Calculated properties

Task: estimate the PET-OMAD-S (machine-learned potential) result for rock salt tin monosulfide.
Answer: atomic volume 24 Å³/atom
In experiments on SnS (Fm-3m), the volume is 24.39 Å³/atom (diffraction).

Task: estimate the GGA-PBEsol result for CsRb3Se2 [P-4m2] (remark: without LO-TO splitting).
Answer: highest phonon wavenumber at q = 0 (without LO–TO splitting) 107 cm-1

Q: What does GGA-PBEsol give for AlCo2Ni [P4/mmm] (remark: without LO-TO splitting)?
A: The highest phonon wavenumber at q = 0 (without LO–TO splitting) is 357 cm-1.

Q: What does MACE-MPA-0 (machine-learned potential) give for ZnSc2SnN4 [I-4]?
A: The G_H is 41.60 GPa, the isotropic Young's modulus in the Voigt–Reuss–Hill (VRH) scheme is 112.3 GPa, the elastic stiffness c11 is 153.5 GPa, the elastic stiffness c12 is 102.4 GPa, the elastic stiffness c13 is 109.7 GPa and the elastic stiffness c33 is 182.2 GPa.

Task: estimate the HSE06 result for RbK3S2 [P-4m2] (on the lattice of CsK3S2).
Answer: mean nearest-neighbor separation 3.300 Å and average distance from the Rb site to its 4 nearest neighbors 3.337 Å

Q: What does GFN1-xTB (tight binding) give for Al6P5As [P-4m2] (-1.6% uniaxial strain along [001])?
A: The atomic volume is 21 Å³/atom.

Q: What does HSE06 give for SrCaMo2O8 [I-4]?
A: The calculated VBM–CBM gap is 5.0 eV.

Task: estimate the PET-MAD-S 1.6 (machine-learned potential) result for InGa4As4Sb [Imm2].
Answer: atomic volume 25 Å³/atom

Q: What does GGA-PBEsol give for InB3P2Sb2 [P-4m2] (remark: without LO-TO splitting)?
A: The highest phonon wavenumber at q = 0 (without LO–TO splitting) is 630 cm-1.

Task: estimate the GGA-PBEsol result for NiRhCu8 [P2/m].
Answer: D(E) averaged from about 0.4 eV below to about 0.4 eV above E_F 0.569 states/eV per atom, G_H 68.57 GPa, isotropic Young's modulus in the Voigt–Reuss–Hill (VRH) scheme 183.2 GPa, highest zone-center phonon frequency of the computed cell 273.0 cm-1, formation energy referenced to the R-3m phases of NiCu4 and RhCu4 -6.322 meV atom⁻¹ and isotropic Poisson ratio (VRH) 0.336

Task: estimate the DSH+SOC result for Sr2AlNbO6 (strontium aluminum niobate) [I4/m] (+2.4% uniaxial strain along [110]).
Answer: calculated VBM–CBM gap 5.7 eV

Q: What does optB86b-vdW give for MnPd2Ga [Fm-3m]?
A: The heat of formation is -0.4 eV/atom.
Measurements on MnPd2Ga (Fm-3m) find a formation enthalpy of -218 kJ/mol (L21).

Task: estimate the r²SCAN result for V2NbFe [P4/mmm] (remark: doubtful).
Answer: frequency of the lowest Γ-point optical mode (negative values denote imaginary frequencies) 155.9 cm-1

Q: What does r²SCAN give for Ag4LaY [F-43m]?
A: The atomic volume is 22 Å³/atom.

Task: estimate the r²SCAN result for SrMg2Zr2O7 [Imm2] (on the lattice of SrMg2Ti2O7).
Answer: ε_s 84

Task: estimate the r2SCAN+D3(BJ)-ATM result for AgIn2Ga3S4Se4 [P2].
Answer: atomic volume 25 Å³/atom

Task: estimate the r²SCAN result for MgGa2Se3Te [P1] (-0.75% uniaxial strain along [010]).
Answer: frequency of the lowest Γ-point optical mode (negative values denote imaginary frequencies) 70.91 cm-1, mean high-frequency relative permittivity 6.313 and static refractive index n(0) averaged over directions 2.513

Task: estimate the HSE06 result for Mg2Hg2SSe3 [P3m1].
Answer: heat of formation -0.9 eV/atom

Task: estimate the r²SCAN result for CrB-type scandium monosilicide (-1% uniaxial strain along [010]) (remark: without LO-TO splitting).
Answer: highest phonon wavenumber at q = 0 (without LO–TO splitting) 397 cm-1

Q: What does HSE06+D3 give for CaMgAsCl [R-3m] (at 6 GPa)?
A: The ΔV/V is -13.24 %.

Task: estimate the HSE06+D3(BJ) result for Hf2ZrS2Se2Te2 [C2/m].
Answer: D(E) averaged from about 0.4 eV below to about 0.4 eV above E_F 0.121 states/eV per atom and formation energy referenced to the C2/m phases of Hf3S2Se2Te2 and Zr3S2Se2Te2 -7.891 meV atom⁻¹

Task: estimate the r²SCAN result for CaPb2SnTe4 [P4/mmm] (+1.2% biaxial strain in the (001) plane).
Answer: calculated VBM–CBM gap 1.0 eV

Q: What does PBE0-1/3 give for SiGe [P-6m2] (+0.5% biaxial strain in the (0001) plane)?
A: The calculated minimum direct energy gap is 2.211 eV.

Task: estimate the r²SCAN result for B1 chromium monocarbide.
Answer: total magnetic moment per atom 0.9 μB/atom

Task: estimate the HISS result for AgCdSbO4 [I-4] (on the lattice of AgZnSbO4).
Answer: calculated minimum direct energy gap 2.817 eV

Task: estimate the GGA-PBEsol result for Ge5SiN8 [F-43m].
Answer: direction-averaged hole mass m_h (harmonic mean) 0.689 m_e, G_H 180.4 GPa, isotropic Young's modulus in the Voigt–Reuss–Hill (VRH) scheme 435.5 GPa, elastic stiffness c11 408.9 GPa and elastic stiffness c12 166.8 GPa

Q: What does r²SCAN give for BaSr2Ga [P4mm]?
A: The room-temperature resistivity is 50 μΩ-cm.

Task: estimate the GGA-PBEsol result for Sn7Ge3PbSi [P3m1].
Answer: atomic volume 31 Å³/atom

Task: estimate the r²SCAN result for CoPtCu10 [C2/m].
Answer: shortest Pt–neighbor distance in the first coordination shell 2.574 Å and longest Pt–X distance (X = first-shell neighbor) 2.594 Å

Task: estimate the LDA result for RbScTe2 [P-3m1].
Answer: frequency of the lowest Γ-point optical mode (negative values denote imaginary frequencies) 63.31 cm-1

Q: What does LDA give for CuAu-ordered Ga2AsP [P-4m2] (1 + 1 superlattice)?
A: The calculated VBM–CBM gap is 0.8 eV.
As measured, GaP0.5As0.5 (alloy, F-43m) has a band gap of 2.05 eV.

Q: What does vdW-DF3-opt1 give for TaNbMo8 [Cmmm]?
A: The calculated VBM–CBM gap is 0.0 eV.